Calculated properties

Formula  Space group  System  Theory  Remark  Result  lab value
beta-Mo2N  -  -  DFT (PBEsol)  without LO-TO splitting  top zone-centre optical mode 642 1/cm  -
orthorhombic ZnBe2HgS2Se2  Cmm2  -  GW (G0W0@PBEsol)  -  calculated energy band gap 2.30 eV  -
monoclinic Ga4In2AuAgLa2  C2  under biaxial strain of +0.8% in the (001) plane  hybrid DFT (HSE06)  -  calculated energy band gap 0.00 eV  -
hexagonal Gd2O3  -  [1-100], [0001] shear strain component = +3.38%  DFT (r2SCAN)  without LO-TO splitting  top zone-centre optical mode 483 1/cm  unstrained Gd2O3 (Ia-3): highest zone-centre phonon 569 cm⁻¹ (powder, Raman)
tetragonal Al5CoTa  P4/mmm  -  EAM (force field)  doubtful: it relaxed to a cell whose proportions differ from the given one's by over 8%  compression modulus 66 GPa  -
tetragonal CdFr2H4  I4/mmm  -  r2SCAN+SOC  -  calculated min. direct gap 2.149 eV  -
rhombohedral Mg2BaSb2O8  R-3  -  DFT (r2SCAN)  -  volume 14.3 Å³/atom  -
orthorhombic Ga6InP7  Imm2  -  hybrid DFT (HSE06)  -  formation energy -0.48 eV/atom  -